Hg2(HF)(OH)2F2 (P21), (10-2) surface; r2SCAN+rVV10; ionisation potential from a semi-local functional: 7.63 eV; EA (semi-local DFT): 5.22 eV
Cs₂La₃Y₃Ge₅Se₇ (P1, No. 1); r2SCAN; calculated band gap: 0.00 eV
Lu₂MoO₆ (P321, No. 150); r2SCAN+U; calculated minimum direct band gap: 2.72 eV
Li₂In (P6/mmm, No. 191), compare: structure; LDA against the same structure; total energy in the local density approximation minus that of the lower structure in the attempt's report: 23 meV/atom
Ba₂PdTiO₆ (110) (Fm3̄m, No. 225); r2SCAN+rVV10; surface formation energy: 1.54 J/m²
CaHg₂Cd₂O₄(OH)Cl (C2/m, No. 12); r2SCAN+rVV10; compression modulus: 33 GPa
LaBe₁₂Si (C2/m, No. 12); r2SCAN; magnetic moment per atom: 0.00 μB per atom
NaTcO3 (P21/m), (11-1) surface; r2SCAN; workfunction: 4.72 eV
KW₁₉N₃₀ (P6̄, No. 174), H at an interstitial site (Hᵢ); r2SCAN; binding energy for single-H insertion: 1.63 eV; ΔV_rel(H_i): -0.4 Å^3; net cell magnetic moment change ΔM for one added H atom: 0.00 μB
Cs₃Y₂I₉ (P6₃/mmc, No. 194); an estimate of Ce³⁺'s light (PBEsol ΔSCF and a learned potential's force constants); Ce(III) luminescence Stokes shift (est.): 0.32 eV; estimated bandwidth of each component of the Ce³⁺ emission doublet at 300 K: 216 meV
chalcopyrite CuAlS₂ (110); the study of adsorption in HSE06+D4 (starting from r2SCAN's structures); ΔE_ads of H (HSE06-D4): 0.86 eV
Hg(NO₃)₂ (Pa3̄, No. 205); r2SCAN+D4; D_calc: 4.70 g/cm3; E_hull (compound itself excluded from the hull): -60 meV/atom [observed: Hg(NO3)2 (phase not stated): density = 4.3 g/cm³ (298 K)]
CsNa₄LiLu₁₀O₁₈ (C2/m, No. 12); HSE06; calculated minimum direct band gap: 5.65 eV
π-GeS; r2SCAN+rVV10; formation enthalpy: -0.24 eV per atom [observed: GeS (orthorhombic, Pnma): formation enthalpy = -69 kJ/mol]
PbI₂ (Ibam, No. 72); HSE06+D3; magnetic moment per atom: 0.00 μB per atom
Ti₂FeCo₃GaGe (R3m, No. 160); r2SCAN; maximum atomic magnetic moment μ_max: 1.40 μB; magnetic polarization J: 0.00 T; absolute spin polarisation at the Fermi level: 0.00 %